We ran DFT (r2SCAN) on YCoC (P42/mmc) and found that its maximum sphere-projected spin moment is 1.34 μB and its energy of the most stable non-altermagnetic spin configuration with respect to the most stable altermagnetic one is -145 meV per magnetic atom. We ran DFT (r2SCAN) on NiPt (Pmc2_1) and found that its ΔHf is -0.09 eV atom⁻¹. In the lab, NiPt (P4/mmm) shows a formation enthalpy of -19 kJ/mol (298 K, calorimetry). We ran DFT (r2SCAN) on the 121Sb nuclear gamma resonance (NGR) spectrum of CaEuCu2Sb2 (P-3m1) and found that its chemical isomer shift of antimony with respect to InSb is 2.09 mm/s, its eQV_zz(Sb) is 2.83 mm/s, its principal EFG component Vzz at the Sb site is -6.46 ×10²¹ V/m² and its EFG asymmetry parameter η at the Sb site is 0.00. When Ca2InSn (P4/mmm) is calculated with DFT (r2SCAN), the In 5s orbital occupancy per atom is 1.6, the normalized first moment of the occupied In 5s projected density of states about EF is -5.22 eV, the In 5p orbital occupancy per atom is 2.7, the normalized first moment of the occupied In 5p projected density of states about EF is -1.81 eV, the Sn 5s orbital occupancy per atom is 1.6 and the normalized first moment of the occupied Sn 5s projected density of states about EF is -7.09 eV. When CsNaAl2Cl8 (R-3) is calculated with r2SCAN+rVV10, the valence-band hole effective mass within the ab plane is 10 m_0 and the hole effective mass along the c axis is 9.3 m_0. When HgZr4S8 (R-3m) is calculated with r2SCAN+rVV10, the average electron effective mass is 0.92 m_0. We ran r2SCAN+rVV10 on PtSnS3 (Pnma) and found that its imaginary part of the dielectric constant due to interband transitions at 0.5 eV is 2.0, its imaginary part of the dielectric constant due to interband transitions at 0.75 eV is 2.4, its imaginary part of the dielectric constant due to interband transitions at 1 eV is 8.4, its imaginary part of the dielectric constant due to interband transitions at 1.25 eV is 13, its imaginary part of the dielectric constant due to interband transitions at 1.5 eV is 13 and its imaginary part of the dielectric constant due to interband transitions at 2 eV is 10. When RaPdPoO6 (P312) is calculated with r2SCAN shifted to the HSE06 gap, the refractive index perpendicular to the c axis at 589 nm is 2.38 and the refractive index nc at 589 nm is 2.18. When AgIn(SeO4)2 (R-3) is calculated with DFT (r2SCAN), the Ag 4d orbital occupancy per atom is 10, the occupied Ag 4d band centre relative to the VBM is -0.67 eV, the In 5s orbital occupancy per atom is 0.5, the occupied In 5s band centre relative to the VBM is -6.39 eV, the In 5p orbital occupancy per atom is 0.7 and the occupied In 5p band centre relative to the VBM is -5.05 eV. We ran DFT (r2SCAN) on Ti3IrSe6 (R-3) and found that its ⟨ε2^inter⟩ (800–2500 nm) is 25. When Na3Sr2NbSe6 (C2/m) is calculated with r2SCAN+rVV10, the convex hull distance ΔE_hull is 56 meV per atom, the E_coh per atom is 4.03 eV atom⁻¹ and the D_calc is 4.33 g/cc. We ran DFT (r2SCAN) on L10 NiCu and found that its average atomic basin volume of nickel from Bader analysis is 11.0 Å^3 and its average atomic basin volume of copper from Bader analysis is 10.8 Å^3. We ran DFT (r2SCAN) on Zn3Al2 (R-3m) and found that its mean atomic volume is 15.1 Å³/atom. We ran DFT (r2SCAN) on Nb2Mn5AlB2 (P4/mbm) and found that its mean atoms-in-molecules (AIM) charge on Nb is 1.07 e, its mean atoms-in-molecules (AIM) charge on Mn is -0.16 e, its mean atoms-in-molecules (AIM) charge on Al is 0.85 e and its mean atoms-in-molecules (AIM) charge on B is -1.10 e. When 2H-MoSe2 (P63/mmc) is calculated with r2SCAN+rVV10 shifted to the HSE06 gap, the refractive index perpendicular to the c axis at 589 nm is 4.72 and the refractive index nc at 589 nm is 3.39. Experimentally, it has a refractive index of 4.21 (layered, uniaxial, at 1550 nm, in the basal plane, spectroscopic ellipsometry) and a refractive index of 4.22. We ran DFT (r2SCAN) on CrMnRh4Al2 (P4/mmm) and found that its mean atoms-in-molecules (AIM) charge on Cr is 0.98 e, its mean atoms-in-molecules (AIM) charge on Mn is 0.85 e, its mean atoms-in-molecules (AIM) charge on Rh is -1.42 e and its mean atoms-in-molecules (AIM) charge on Al is 1.92 e. When LiIn(IO3)4 (P-1) is calculated with r2SCAN+rVV10, the average atomic basin volume of lithium from Bader analysis is 3.2 Å^3, the average atomic basin volume of indium from Bader analysis is 11.5 Å^3, the average atomic basin volume of iodine from Bader analysis is 16.2 Å^3 and the average atomic basin volume of oxygen from Bader analysis is 15.5 Å^3. When CaYAg4 (Cmmm) is calculated with DFT (r2SCAN), the incompressibility is 68 GPa. When Cs2HgPuCl6 (Pmmn) is calculated with r2SCAN+rVV10, the convex hull distance ΔE_hull is 113 meV per atom, the E_coh per atom is 3.39 eV atom⁻¹, the D_calc is 4.00 g/cc and the heat of formation with spin-orbit effects included is -2.008 eV atom⁻¹. We ran DFT (r2SCAN) on NaPuW2O8 (I-4) and found that its valence band effective density of states Nv at 300 K is 1.9e+21 per cm³, its energy separation to the next valence band of the same spin is 0.29 eV and its energy distance to the opposite-spin VBM is 2.99 eV. When Ba2NiCuP2 (P-6m2) is calculated with DFT (r2SCAN), the principal EFG component Vzz at the Ba site is -13.6 ×10²¹ V/m², the EFG asymmetry parameter η at the Ba site is 0.00, the magnitude of CQ(Ba) is 77.4 MHz, the position of the highest-frequency peak in the barium NQR spectrum is 38.7 MHz, the principal EFG component Vzz at the Ni site is 1.72 ×10²¹ V/m² and the EFG asymmetry parameter η at the Ni site is 0.00. When Mg2RuGa3 (P63/mmc) is calculated with DFT (r2SCAN), the principal EFG component Vzz at the Mg site is 1.25 ×10²¹ V/m², the EFG asymmetry parameter η at the Mg site is 0.00, the magnitude of CQ(Mg) is 6.02 MHz, the position of the highest-frequency peak in the magnesium NQR spectrum is 1.81 MHz, the principal EFG component Vzz at the Ru site is -2.30 ×10²¹ V/m² and the EFG asymmetry parameter η at the Ru site is 0.00. We ran DFT (r2SCAN) on Sr2PtIn (Amm2) and found that its imaginary part of the dielectric constant due to interband transitions at 3 eV is 6.8 and its imaginary part of the dielectric constant due to interband transitions at 5 eV is 3.5. We ran DFT (r2SCAN) on La3Co2Ga3 (C2/m) and found that its stiffness coefficient c44 is 40.6 GPa, its stiffness coefficient c55 is 11.0 GPa, its stiffness coefficient c66 is 53.6 GPa, its stiffness coefficient c15 is 9.0 GPa, its stiffness coefficient c25 is -6.1 GPa and its stiffness coefficient c35 is -5.6 GPa. We ran DFT (r2SCAN) on BiCr4Se8 (R-3m) and found that its magnetization M is 0.85 μ_B/atom. We ran r2SCAN+rVV10 on BiSb2 (C2/m) and found that its Bi 6s orbital occupancy per atom is 1.9, its normalized first moment of the occupied Bi 6s projected density of states about EF is -10.99 eV, its Bi 6p orbital occupancy per atom is 3.1, its normalized first moment of the occupied Bi 6p projected density of states about EF is -2.76 eV, its Sb 5s orbital occupancy per atom is 1.8 and its normalized first moment of the occupied Sb 5s projected density of states about EF is -9.33 eV. When Au5Zn (C2/m) is calculated with DFT (r2SCAN), the principal EFG component Vzz at the Zn site is -0.73 ×10²¹ V/m², the EFG asymmetry parameter η at the Zn site is 0.11, the magnitude of CQ(Zn) is 2.15 MHz and the position of the highest-frequency peak in the zinc NQR spectrum is 0.644 MHz. When C4H6ClLiO6 (P-1) is calculated with r2SCAN+rVV10, the valence-band separation Ev1 − Ev2 is 0.00 eV. We ran r2SCAN+rVV10 on BaIn2As2 (P63/mmc) and found that its imaginary part of the dielectric constant due to interband transitions at 3 eV is 23 and its imaginary part of the dielectric constant due to interband transitions at 5 eV is 8.8. When Ba5Ru2O10 (C2221) is calculated with DFT (r2SCAN), the hole effective mass along the c axis is 14 m_0, the hole mass along the b-axis is 15 m_0 and the effective hole mass parallel to a is 32 m_0. We ran DFT (r2SCAN) on Mn4CoNi3Ge4 (Pm) and found that its modulus of rigidity is 54.1 GPa, its elastic modulus is 141 GPa, its lateral contraction ratio ν is 0.30, its D_calc is 7.76 g/cc, its modulus of hydrostatic compression is 116 GPa and its elastic anisotropy (universal index) is 0.28. We ran r2SCAN+rVV10 on C7H9Cl3GaN (P-1) and found that its mean atomic volume is 12.4 Å³/atom. In experiments on it, the volume is 13.16 Å³/atom (143 K, diffraction).